Simulation summary

crystal & symmetry & case & theory & remark & result & measured \\
\hline
niobium & Fm3̄m & - & DFT (PBEsol) & - & density of electronic states g(E) within roughly 0.2 eV on either side of the Fermi level 1.483 states/eV per atom; mean Fermi velocity ⟨v_F⟩ 5.254 10⁵ m/s & - \\
CeCu3GaAl & P2/m & - & DFT (PBEsol) & doubtful & density of electronic states g(E) within roughly 0.2 eV on either side of the Fermi level 0.901 states/eV per atom & - \\
Ag₃Cd & P6₃/mmc & uniaxial [0001] strain of +1.5% & AM05 & - & density of electronic states g(E) within roughly 0.2 eV on either side of the Fermi level 0.232 states/eV per atom & - \\
WMoN2 & P-3m1 & +0.5% biaxial strain in the (0001) plane & DFT (PBE) & - & density of electronic states g(E) within roughly 0.2 eV on either side of the Fermi level 0.447 states/eV per atom; mean Fermi velocity ⟨v_F⟩ 7.186 10⁵ m/s; E(ε) − E(0) 0.846 meV per atom; mean in-plane normal stress in the tension-positive convention 3.192 GPa & - \\
Fe3Co2Pd5 & C2/m & +1.6% biaxial strain in the (100) plane & WC & - & density of electronic states g(E) within roughly 0.2 eV on either side of the Fermi level 0.945 states/eV per atom; spin polarization near the Fermi level -69.02 %; largest local magnetic moment (spin contribution) 3.066 μ_B & - \\
Li₄CuAsF₃ & P6/mmm & uniaxial [0001] strain of +0.75% & DFT (PBEsol) & - & density of electronic states g(E) within roughly 0.2 eV on either side of the Fermi level 0.447 states/eV per atom; E(ε) − E(0) 0.176 meV per atom & - \\
CoCuSn₈ & C222 & - & optB86b-vdW & - & density of electronic states g(E) within roughly 0.2 eV on either side of the Fermi level 0.501 states/eV per atom & - \\
ThCr2Si2-type YIr₂Si₂ & - & pressure: 9 GPa & WC & - & density of electronic states g(E) within roughly 0.2 eV on either side of the Fermi level 0.332 states/eV per atom & - \\
Ga₃PSb₂ & P3m1 & - & DFT (PBE) & - & density of electronic states g(E) within roughly 0.2 eV on either side of the Fermi level 0.051 states/eV per atom & - \\
Sc₂AlP₃ & P6̄m2 & pressure: 5 GPa & DFT (PBEsol) & - & density of electronic states g(E) within roughly 0.2 eV on either side of the Fermi level 0.194 states/eV per atom & - \\
LaCuSi & P6₃/mmc & - & WC & doubtful & density of electronic states g(E) within roughly 0.2 eV on either side of the Fermi level 0.437 states/eV per atom & - \\
Re2S3Se & P3m1 & at 1.5 GPa & r2SCAN+rVV10 & - & density of electronic states g(E) within roughly 0.2 eV on either side of the Fermi level 0.870 states/eV per atom & - \\
HgCuAs & P4/nmm & - & vdW-DF-C09 & - & density of electronic states g(E) within roughly 0.2 eV on either side of the Fermi level 0.335 states/eV per atom & - \\
Ti₂CSi & Pmmn & - & DFT (PBE) & - & density of electronic states g(E) within roughly 0.2 eV on either side of the Fermi level 0.391 states/eV per atom & - \\
Ca2TaHfO6 & P4/mmm & at 2.5 GPa & DFT-LDA & - & density of electronic states g(E) within roughly 0.2 eV on either side of the Fermi level 0.213 states/eV per atom & - \\
Ga₃N₂As & I4̄m2 & (100) in-plane biaxial strain of -1.5% & SCAN & - & density of electronic states g(E) within roughly 0.2 eV on either side of the Fermi level 0.067 states/eV per atom & - \\
Al₃Cu & I4/mmm & - & DFT (PBE) & - & density of electronic states g(E) within roughly 0.2 eV on either side of the Fermi level 0.343 states/eV per atom; mean Fermi velocity ⟨v_F⟩ 12.79 10⁵ m/s; Drude ħω_p (rms average over x, y and z) 10.29 eV; in-plane Drude plasma frequency 10.45 eV; unscreened plasma frequency along c 9.976 eV; ρ_0λ averaged over transport directions 6.359 10⁻¹⁶ Ω m² & - \\
hexagonal tungsten carbide & - & - & RPBE & - & density of electronic states g(E) within roughly 0.2 eV on either side of the Fermi level 0.140 states/eV per atom; Drude ħω_p (rms average over x, y and z) 3.197 eV; in-plane Drude plasma frequency 3.199 eV; unscreened plasma frequency along c 3.192 eV; ρ_0λ averaged over transport directions 26.27 10⁻¹⁶ Ω m²; basal-plane resistivity scaling figure of merit (ρ_0λ) 25.20 10⁻¹⁶ Ω m² & - \\
Y₂Co₂AlAs & P4mm & - & DFT (PBEsol) & - & density of electronic states g(E) within roughly 0.2 eV on either side of the Fermi level 0.893 states/eV per atom; spin polarization near the Fermi level 23.91 %; largest local magnetic moment (spin contribution) 0.273 μ_B & - \\
Ga₂S₂Se & P3̄m1 & pressure: 1 GPa & DFT (PBE) & - & density of electronic states g(E) within roughly 0.2 eV on either side of the Fermi level 0.444 states/eV per atom & - \\
WSeO₆ & P4/mmm & - & DFT (PBE) & - & density of electronic states g(E) within roughly 0.2 eV on either side of the Fermi level 0.464 states/eV per atom & - \\
Ge₂C₃ & R3̄m & - & DFT (PBEsol) & - & density of electronic states g(E) within roughly 0.2 eV on either side of the Fermi level 0.192 states/eV per atom & - \\
Pt3Cd3Sn2 & Pm & +1% uniaxial strain along [001] & DFT (PBE) & - & density of electronic states g(E) within roughly 0.2 eV on either side of the Fermi level 0.361 states/eV per atom; E(ε) − E(0) 0.272 meV per atom; σ_uniaxial (tensile > 0) 0.288 GPa & - \\
MgSnH₃ & Cmcm & pressure: 8 GPa & DFT (PBEsol) & - & density of electronic states g(E) within roughly 0.2 eV on either side of the Fermi level 0.165 states/eV per atom & - \\
germanium-IV & - & - & WC & - & density of electronic states g(E) within roughly 0.2 eV on either side of the Fermi level 0.207 states/eV per atom & - \\
WVN₂ & P3̄m1 & - & DFT (PBEsol) & - & density of electronic states g(E) within roughly 0.2 eV on either side of the Fermi level 0.483 states/eV per atom; mean Fermi velocity ⟨v_F⟩ 5.017 10⁵ m/s & - \\
TiWSi₄ & Amm2 & - & TPSS & - & density of electronic states g(E) within roughly 0.2 eV on either side of the Fermi level 0.558 states/eV per atom & - \\
PtCuAl₄ & P4/mmm & pressure: 4 GPa & DFT-LDA & - & density of electronic states g(E) within roughly 0.2 eV on either side of the Fermi level 0.352 states/eV per atom & - \\
InGaBi2 & R3m & on the lattice of InGaSb2 & DFT (PBE) & - & density of electronic states g(E) within roughly 0.2 eV on either side of the Fermi level 0.109 states/eV per atom & - \\
Li₂CdSb & Fm3̄m & - & r2SCAN meta-GGA & doubtful & density of electronic states g(E) within roughly 0.2 eV on either side of the Fermi level 0.255 states/eV per atom; mean Fermi velocity ⟨v_F⟩ 10.06 10⁵ m/s & - \\
MoPtSe₄ & Cmmm & - & r2SCAN+rVV10 & - & density of electronic states g(E) within roughly 0.2 eV on either side of the Fermi level 0.572 states/eV per atom; spin polarization near the Fermi level -2.28 %; largest local magnetic moment (spin contribution) 1.205 μ_B & - \\
NiPt & R-3m & - & r2SCAN meta-GGA & - & density of electronic states g(E) within roughly 0.2 eV on either side of the Fermi level 0.627 states/eV per atom; mean Fermi velocity ⟨v_F⟩ 5.438 10⁵ m/s; spin polarization near the Fermi level -42.57 %; largest local magnetic moment (spin contribution) 0.988 μ_B & Ni0.5Pt0.5 (alloy, Fm-3m): ordered moment 0.28 μB (for Ni, magnetic diffuse neutron scattering) \\